First-principles data

[PBEsol] Sc5Sb3 (space group P63/mcm): mass per unit volume = 5.55 g cm⁻³, electronic density of states at the Fermi level N(EF) = 0.89 per eV per atom
[evGW0] RbBF4 (rubidium tetrafluoroborate) (space group P42/nmc): calculated energy band gap = 13.32 eV
[PBE] AlZrF6 (space group Fm-3m): mass per unit volume = 3.10 g cm⁻³, E_compound − E_competing phases = 114 meV atom⁻¹, E_coh per atom = 5.47 eV per atom
[PBE] CaCrF4 (space group I41md): site magnetic moment (max.) = 3.08 μB, magnetization = 0.51 T, energy by which FM order is favored over the best competing order = 9 meV per magnetic atom
[PBE] Cs3Tl3Bi2 (space group Cmcm): formation enthalpy = -0.29 eV per atom
[G₀W₀@r²SCAN, before the exciton] half-Heusler lithium zinc nitride: one-shot GW bandgap before subtracting the exciton binding energy = 1.98 eV
[r²SCAN+rVV10] NbNi5I2 (space group I4/mmm): formation enthalpy = -0.09 eV per atom
[r²SCAN+rVV10] MgHSI (space group P63mc): mass per unit volume = 3.37 g cm⁻³, E_coh per atom = 3.11 eV per atom
[r²SCAN linear response, mean field] Mn3NiN (space group P4/mmm), transition: Curie: mean-field Curie temperature from linear-response theory = 1370 K
[r2SCAN] LiTaS2 (space group P21/m): total magnetic moment per atom = 0.00 μB/atom
[r2SCAN] Na2AgI4 (space group C2/m): site magnetic moment (max.) = 0.21 μB, magnetization = 0.00 T, energy by which FM order is favored over the best competing order = -12 meV per magnetic atom
[r2SCAN] Ti4VS5 (space group P-6m2), without spin polarization: mass per unit volume = 4.61 g cm⁻³, E_coh per atom = 5.32 eV per atom, electronic density of states at the Fermi level N(EF) = 0.411 per eV per atom
[r²SCAN+U] Sr2LaFe3O9 (space group P-3c1): formation enthalpy = -2.45 eV per atom
[r²SCAN+rVV10] UOCl4 (space group I4/m): calculated smallest direct band-gap energy Eg,dir = 1.66 eV
[r²SCAN+U] Nd2NiO4 (space group I4/mmm) (remark: 4f moments left out): total magnetic moment per atom = 0.00 μB/atom
[r²SCAN+D4] SiCCl3F3 (space group C2/m): calculated energy band gap = 6.84 eV
[PBE] BaSrAuSb (space group F-43m): average volume per atom = 33.4 Å³/atom
[r²SCAN+U] double perovskite bismuth iron chromium oxide: calculated smallest direct band-gap energy Eg,dir = 1.85 eV [experiment: Bi2FeCrO6 (alloy, R3c): band gap 2.7 eV (film, optical transmission)]
[r²SCANh] cubic tin tungstate: total magnetic moment per atom = 0.00 μB/atom
[r2SCAN] LiYZrO4 (space group Cmc21): mass per unit volume = 5.03 g cm⁻³, E_coh per atom = 6.62 eV per atom
[r²SCAN+U] MoReO6 (space group P4/nmm): total magnetic moment per atom = 0.00 μB/atom
[r2SCAN] LaThTaO6 (space group Cmc21): average volume per atom = 14.2 Å³/atom
[r2SCAN] Mn2C (space group I41/amd): mass per unit volume = 5.83 g cm⁻³, E_coh per atom = 4.69 eV per atom, electronic density of states at the Fermi level N(EF) = 0.161 per eV per atom
[r²SCAN+D3] YAl3C3 (space group P63/mmc): total magnetic moment per atom = 0.00 μB/atom
[r²SCAN+rVV10] Li2MnSe2 (space group Pmma): mass per unit volume = 3.61 g cm⁻³, E_compound − E_competing phases = 47 meV atom⁻¹, E_coh per atom = 3.60 eV per atom
[r2SCAN] IrSbP (space group P21/c): −ΔE_rxn for O2 uptake = 5.17 eV per molecule, relative mass taken up as O2 in the first step = 10.0 %
[r²SCAN+rVV10] HgAu2GeTe4 (space group I222): formation enthalpy = -0.05 eV per atom
[HSE06] β-silver iodide: calculated smallest direct band-gap energy Eg,dir = 2.53 eV [experiment: band gap 2.8 eV]
[r2SCAN] Th2Ni17 (space group R-3m): site magnetic moment (max.) = 0.59 μB, magnetization = 0.35 T, magnitude of the spin polarization at the Fermi level = 67 %, energy by which FM order is favored over the best competing order = 24 meV per magnetic atom
[r²SCANh] NiVOF5 (space group Pc): energy gap at the r²SCANh level = 2.21 eV, difference between the direct and fundamental band gaps (r2SCANh) = 0.00 eV
[r2SCAN] Mg2Ru4SnSb (space group P4/mmm): formation enthalpy = -0.18 eV per atom
[r2SCAN] Cu2Cr2O7Cl2 (space group C2/m): total magnetic moment per atom = 0.00 μB/atom